Computed values

We ran DFT-HSE06 on Mg2Cd3Se3Te2 (R3m) (-3.6% axial strain in the [0001] direction) and found that its lowest q = 0 optical phonon frequency ν_opt (minus sign if imaginary) is 23.35 1/cm.
When NbSi3C3Sn (Pm) is calculated with PET-OMAD-S (machine-learned potential) (remark: without LO-TO splitting), the highest Γ-point phonon frequency is 865 1/cm.
We ran r2SCAN+D3(BJ) on InAlGa2TeSe3 (Cm) and found that its formation energy per atom is -0.61 eV atom⁻¹.
Measurements on unstrained BaPdGe3 (I4mm) find a = 4.551 Å (single crystal, single-crystal X-ray diffraction). We ran DFT-r2SCAN on BaPdGe3 (I4mm) (-1% axial strain in the [110] direction) and found that its cell length a is 4.573 Å, its length of lattice vector c is 10.39 Å, its volumetric mass density is 7.057 g cm⁻³, its ⟨dNN⟩ is 2.725 Å, its minimum first-shell distance around Ge is 2.541 Å and its longest Ge–X distance (X = first-shell neighbor) is 2.721 Å.
We ran DFT (LDA) on CsAlTe2 (C2/c) and found that its theoretical energy gap is 1.90 eV.
When Ag2CdSiTe4 (I-42m) is calculated with MACE-MPA-0 (machine-learned potential), the bulk modulus B0 is 37 GPa.
We ran revTPSS on Cu2VTeS3 (Cm) and found that its theoretical energy gap is 0.00 eV.
When Li3BiSe3S (Cm) is calculated with DFT-HSE06 (remark: without LO-TO splitting), the highest Γ-point phonon frequency is 380 1/cm.
As measured, CuInSe2 (I-42d) has a highest zone-centre phonon of 212 cm⁻¹ (unpolarised far-infrared reflectivity). When CuInSe2 (P-4m2) is calculated with DFT-PBEsol (remark: without LO-TO splitting), the highest Γ-point phonon frequency is 207 1/cm.
We ran DFT-HSE06 on Pd2InF8 (C2/m) and found that its lowest q = 0 optical phonon frequency ν_opt (minus sign if imaginary) is 62.01 1/cm.
We ran DFT-r2SCAN on NaAg2Cl3 (Immm) and found that its mean atomic volume is 23.1 Å3/atom.
When GaSb3As4 (P-3m1) is calculated with MS-B86bl, the density of states within about 0.2 eV of the Fermi energy is 0.417 states/eV per atom.
When platinum monogermanide (PtGe) (P3m1) (constrained to the SnGe lattice) is calculated with BLYP, the density of states within about 0.2 eV of the Fermi energy is 1.027 states/eV per atom.
When Cd3HgZn2Te6 (P3m1) is calculated with GW (G0W0 from r2SCAN), the theoretical direct gap Eg,dir is 1.100 eV.
When Cs2K2Mg4SbP3 (I4mm) is calculated with r2SCANh, the theoretical direct gap Eg,dir is 2.145 eV.
When CuGa3Bi2Te2 (P-4m2) is calculated with r2SCAN+rVV10, the mean atomic volume is 29.2 Å3/atom.
When Mo3GaC2 (P63/mmc) is calculated with r2SCAN+SOC, the formation energy per atom is -0.06 eV atom⁻¹.
When CsKCd2As2 (P4mm) (constrained to the RbKCd2As2 lattice) is calculated with DFT-r2SCAN, the theoretical energy gap is 0.61 eV.
When Ag3Au3H4F2 (Cm) is calculated with PET-MAD-S 1.6 (machine-learned potential), the mean atomic volume is 13.5 Å3/atom.
We ran SevenNet-0 (machine-learned potential) on Mg6Ti2NbPb3 (C2/m) and found that its mean atomic volume is 21.4 Å3/atom.
When NaMgTeI (P3m1) is calculated with DFT-HSE06, the electron effective mass m* is 0.20 m_0.
When In2Al5As4Sb3 (R3m) is calculated with PET-MAD-S 1.6 (machine-learned potential), the formation energy per atom is -0.38 eV atom⁻¹.
We ran DFT (LDA) on ZrGaAl2 (I4/mmm) and found that its formation energy per atom is -0.54 eV atom⁻¹.
When In3GaP2Sb2 (R3m) ((0001) in-plane biaxial strain of +1.2%) is calculated with SevenNet-0 (machine-learned potential), the strain energy Es is 1.841 meV/atom and the mean biaxial stress (tension positive) is 0.804 GPa.
We ran DSH on Li10N3Br (P-6m2) (+2% biaxial strain in the (0001) plane, other dimensions held) and found that its theoretical energy gap is 3.07 eV.
In the lab, SnO (P4/nmm) shows a smallest direct gap of 2.27 eV. When tin monoxide (SnO) (Pmn2_1) is calculated with DFT (LDA), the theoretical direct gap Eg,dir is 1.923 eV.
We ran DFT-r2SCAN on KRb2CuO2 (I4/mmm) and found that its electron effective mass m* is 1.15 m_0.
We ran DFT-r2SCAN on Hg2Zn3S2Te3 (R3m) and found that its cell length a is 4.259 Å, its length of lattice vector c is 52.46 Å, its volumetric mass density is 6.313 g cm⁻³ and its ⟨dNN⟩ is 2.531 Å.
When BaScAgS2Se (Cmcm) (pressure: 3 GPa) is calculated with rev-vdW-DF2, the mean atomic volume is 22.9 Å3/atom.
When ZnGa2SiAsP3 (Cm) is calculated with RPA@r2SCAN, the ΔE_mix vs. I-42m ZnGa2SiAs4 and I-42m ZnGa2SiP4 is 5.979 meV/atom.
When GeSiC (P-3m1) is calculated with HSE12s, the density of states within about 0.2 eV of the Fermi energy is 0.053 states/eV per atom.
When Ca2PdRh (Fm-3m) is calculated with DFT-HSE06 (remark: doubtful), the average vF is 9.068 10⁵ m/s.